Compound  Space group  Method  Average volume per atom [Å³ per atom]  lab value
pyrochlore bismuth pyrotitanate  -  r2SCANh  12.4  -
tetragonal Hg$_2$GeSiAs$_4$  #82  r2SCAN+rVV10  24.4  -
monoclinic GeV$_2$Se$_5$  #6  r2SCAN+rVV10  22.4  -
monoclinic Mg$_2$VSe$_4$F  #12  r2SCAN+rVV10  20.1  -
trigonal Li$_3$Mg$_6$Sb$_3$N$_2$  #164  r2SCAN+rVV10  18.0  -
tetragonal RuSi$_3$  #139  r2SCAN  16.5  -
triclinic PtAlNbO$_6$  #2  r2SCAN  10.3  -
triclinic Cu$_2$ZrRuO$_6$  #1  r2SCAN  11.3  -
cubic Sr$_3$PbSe$_4$  #221  r2SCAN+rVV10  30.0  -
BaGa5Si3  P4mm  r2SCAN  22.4  -
Ag2CuSbO4  P1, #1  r2SCAN+rVV10  13.6  -
triclinic VSb$_2$Se$_7$  #2  r2SCAN+rVV10  26.6  -
monoclinic BeGa$_2$GeN$_4$  #7  r2SCAN  10.3  -
orthorhombic ordered Zr$_{0.5}$Ti$_{0.5}$O$_2$  #65  r2SCAN  11.6  -
hexagonal BiRuTaO$_7$  #186  r2SCAN+rVV10  14.0  -
orthorhombic cobalt oxyhydroxide (CoO(OH))  #31  r2SCAN+rVV10  6.8  CoO(OH) (P63/mmc): volume = 7.77 Å³/atom (diffraction)